First-principles data

- NiCeSi in #194: DFT (r2SCAN) mean atomic volume 18.6 Å³ per atom
- Au₄Pd₃Ta₂ in #12: DFT (r2SCAN) mean atomic volume 16.3 Å³ per atom
- TaInF₆ in #148: DFT (PBEsol) static relative permittivity 8.8
- Al₆N₅P in #146: DFT (PBEsol) mean atomic volume 11.8 Å³ per atom
- In₂Se in #164: DFT (PBEsol) C33 61.83 GPa, C44 26.74 GPa, Hill-averaged Poisson ratio 0.299, longitudinal wave velocity of the polycrystalline aggregate 3.020 km s⁻¹, speed of sound (shear waves, polycrystal) 1.618 km s⁻¹, elastic Debye temperature θ_D 181.0 K
- AlBPSb in #6, -1% biaxial strain in the (001) plane: DFT (PBEsol) strain energy per atom 1.331 meV per atom, average in-plane normal stress (+ tensile, − compressive) -0.987 GPa
- CaCoNiGe2 in I-4m2, -3% biaxial strain in the (001) plane, other dimensions held: PET-OMat-S (machine-learned potential) strain energy per atom 17.76 meV per atom, average in-plane normal stress (+ tensile, − compressive) -6.200 GPa
- MnRuZnGa in F-43m, spins tetrahedral: WC magnetization M 0.00 Bohr magnetons per atom
- Y₄P₃Bi in #221, at 1 GPa: DFT (r2SCAN) mean atomic volume 24.8 Å³ per atom
- Nb2CSe2 in R-3m, +2% biaxial strain in the (0001) plane, other dimensions held: r²SCAN+D3(BJ) computed bandgap energy 0.00 eV
- NbLi₃O₄ in #121, on the lattice of Li3VO4: DFT (PBEsol) m_e* 2.55 m0
- Cr₂Se₃ in #163: PET-OMat-S (machine-learned potential) mean atomic volume 20.6 Å³ per atom; vs experiment: Cr2Se3 (R-3): volume 19.49 Å³/atom (diffraction)